{"compound": "YScGe", "space_group": "I4/mmm", "method": "PET-OMat-S (machine-learned potential)", "Hill-averaged shear modulus GH [GPa]": 43.92, "Hill Young's modulus EH [GPa]": 108.0, "single-crystal elastic constant C11 [GPa]": 108.5, "single-crystal elastic constant C12 [GPa]": 41.13, "single-crystal elastic constant C13 [GPa]": 39.29, "single-crystal elastic constant C33 [GPa]": 148.7}
{"compound": "WMoS6", "space_group": "Amm2, No. 38", "system": "+4.5% biaxial strain in the (001) plane, other dimensions held", "method": "rVV10", "computed E_gap [eV]": 0.0}
{"compound": "Cs2HgS", "space_group": "Fm-3m, No. 225", "method": "GW (G0W0 from LDA)", "computed E_gap [eV]": 2.8}
{"compound": "SiC7", "space_group": "P-43m", "system": "-1% biaxial strain in the (001) plane", "method": "HSE06@PBE", "computed direct gap Eg,dir [eV]": 3.864}
{"compound": "CaZrRh2In10", "space_group": "Pmmm, No. 47", "system": "-2.4% uniaxial strain along [001]", "method": "PET-MAD-S 1.6 (machine-learned potential)", "V/N [Å³/atom]": 22}
{"compound": "LaMnZn2", "space_group": "P4/mmm, No. 123", "system": "-3% uniaxial strain along [100], other dimensions held", "method": "PBEsol", "net magnetization [μB/atom]": 0.8}
{"compound": "GeSi13", "space_group": "R3, No. 146", "method": "PET-OMAD-S (machine-learned potential)", "lowest ω_opt(Γ) (< 0 if imaginary) [cm-1]": 124.7}
{"compound": "GeS", "space_group": "Pnma, No. 62", "system": "on the lattice of GeSe", "method": "rVV10", "Hill-averaged shear modulus GH [GPa]": 10.19, "Hill Young's modulus EH [GPa]": 24.05, "isotropic Poisson ratio (VRH)": 0.180}
{"compound": "Rb5SeCl3", "space_group": "P-62m", "method": "LDA", "computed direct gap Eg,dir [eV]": 0.581}
{"compound": "19H-SiC", "space_group": "P3m1, No. 156", "measured": "SiC (β, cubic, F-43m): formation enthalpy = -65.3 kJ/mol (298 K)", "method": "PBEsol", "remark": "doubtful: it includes the strain energy of another functional's geometry", "formation enthalpy [eV atom⁻¹]": -0.3}
{"compound": "LuV3O9", "space_group": "P21/m, No. 11", "method": "PBE+U", "formation enthalpy [eV atom⁻¹]": -2.6}
{"compound": "YLaAl2O6", "space_group": "P-3m1", "system": "on the lattice of YLuAl2O6", "method": "PBE", "Debye temperature from elastic constants [K]": 534.1}
{"compound": "EuH2", "space_group": "P42/mnm", "method": "PBEsol", "remark": "doubtful", "density of states within about 0.2 eV of the Fermi energy [states/eV per atom]": 0.820, "spin polarization ratio near the Fermi energy [%]": 98.14}
{"compound": "Ag7In3", "space_group": "P3m1, No. 156", "system": "-2.25% biaxial strain in the (0001) plane", "method": "PBE+D3(BJ)", "remark": "doubtful", "strain energy [meV/atom]": 9.299}
{"compound": "wurtzite InP", "measured": "InP (P63mc): band gap = 1.42 eV (nanostructure, 300 K, photoluminescence)", "method": "revTPSS", "computed E_gap [eV]": 0.7}
{"compound": "Ti3IrSi4", "space_group": "Pm, No. 6", "system": "-3% uniaxial strain along [001]", "method": "LDA", "density of states within about 0.2 eV of the Fermi energy [states/eV per atom]": 0.535, "strain energy [meV/atom]": 5.527, "uniaxial stress (+ tensile, − compressive) [GPa]": -4.279}
{"compound": "HfZrNi2Sn2", "space_group": "R3m", "system": "+3% biaxial strain in the (11-20) plane", "method": "PBE", "c-axis lattice parameter [angstrom]": 21.88, "density [g/cc]": 8.652, "average distance from each atom to its closest neighbor [angstrom]": 2.654, "shortest Sn nearest-neighbour distance [angstrom]": 2.660, "maximum first-shell bond length around tin [angstrom]": 2.747, "ε⊥ (normal to the (11-20) plane) [%]": -2.024}
{"compound": "WMo2", "space_group": "P-3m1", "system": "-1% biaxial strain in the (0001) plane", "method": "EAM (force field)", "remark": "without LO-TO splitting", "top zone-centre optical mode [cm-1]": 262}
{"compound": "NaOH", "space_group": "R3m, No. 160", "system": "+0.75% shear strain between [0001] and [11-20]", "method": "PBEsol", "average distance from each atom to its closest neighbor [angstrom]": 1.389, "shortest Na nearest-neighbour distance [angstrom]": 2.220, "maximum first-shell bond length around sodium [angstrom]": 2.373}
{"compound": "Mg3PAs", "space_group": "Pmm2", "system": "+3% biaxial strain in the (010) plane", "method": "PBEsol", "lowest ω_opt(Γ) (< 0 if imaginary) [cm-1]": 97.99}
{"compound": "cubic PbZrO3", "space_group": "Pm-3m", "method": "PBEsol", "lowest ω_opt(Γ) (< 0 if imaginary) [cm-1]": -133.4}
{"compound": "alpha-quartz SiO2", "space_group": "P3221", "system": "+3% biaxial strain in the (0001) plane, other dimensions held", "measured": "unstrained SiO2 (P3221): highest zone-centre phonon = 1157 cm⁻¹ (1.5 K, infrared reflectivity fit)", "method": "PBE", "remark": "without LO-TO splitting", "top zone-centre optical mode [cm-1]": 1140}
{"compound": "hexagonal-diamond Ge", "measured": "Ge (Fd-3m): Poisson's ratio = 0.278 (close to -s12/s11, cube-axis value), longitudinal speed of sound = 5.18 km/s (293 K), transverse speed of sound = 3.26 km/s; Ge (diamond, Fd-3m): Vickers hardness = 780 kgf/mm², Debye temperature = 360 K (mean value)", "method": "PET-OMAD-S (machine-learned potential)", "single-crystal elastic constant C44 [GPa]": 36.91, "isotropic Poisson ratio (VRH)": 0.217, "Vickers hardness (empirical model) [GPa]": 6.331, "polycrystalline longitudinal elastic wave velocity vl [km/s]": 4.681, "polycrystalline transverse sound velocity [km/s]": 2.813, "Debye temperature from elastic constants [K]": 326.9}
{"compound": "Ge2C3", "space_group": "R-3m", "system": "at 4.5 GPa", "method": "rVV10", "V/N [Å³/atom]": 11}
{"compound": "Janus PtSSe", "space_group": "P3m1", "method": "PBE+D3(BJ)", "V/N [Å³/atom]": 18}
{"compound": "HfCl4", "space_group": "P2/c, No. 13", "system": "+0.75% biaxial strain in the (001) plane", "method": "PET-OMat-S+D3(BJ) (machine-learned potential)", "strain energy [meV/atom]": 0.196, "average in-plane stress (tensile positive) [GPa]": 0.138}
{"compound": "Cs2VPbI6", "space_group": "Fm-3m, No. 225", "method": "PBEsol", "V/N [Å³/atom]": 42}
{"compound": "TiMo", "space_group": "P4/mmm, No. 123", "method": "PBE", "density [g/cc]": 7.319, "average distance from each atom to its closest neighbor [angstrom]": 2.651, "lattice parameter along the a axis [angstrom]": 2.651, "c-axis lattice parameter [angstrom]": 4.644, "average distance from the Mo site to its 12 nearest neighbors [angstrom]": 2.873}
{"compound": "NiCu2", "space_group": "Fm-3m, No. 225", "method": "MACE-MPA-0 (machine-learned potential)", "Hill-averaged shear modulus GH [GPa]": 6.54, "Hill Young's modulus EH [GPa]": 19.19, "single-crystal elastic constant C11 [GPa]": 106.8, "single-crystal elastic constant C12 [GPa]": 93.53, "single-crystal elastic constant C44 [GPa]": 6.49}
{"compound": "AlGa3Sb4", "space_group": "P-43m, No. 215", "system": "+2.4% uniaxial strain along [111]", "method": "PET-MAD-S 1.6+D3(BJ) (machine-learned potential)", "V/N [Å³/atom]": 29}
{"compound": "NiFe2", "space_group": "I4/mmm, No. 139", "method": "PBE", "net magnetization [μB/atom]": 1.9}
{"compound": "Sc2YAl3N6", "space_group": "C2/m", "method": "PET-OMat-S (machine-learned potential)", "bulk modulus K [GPa]": 158}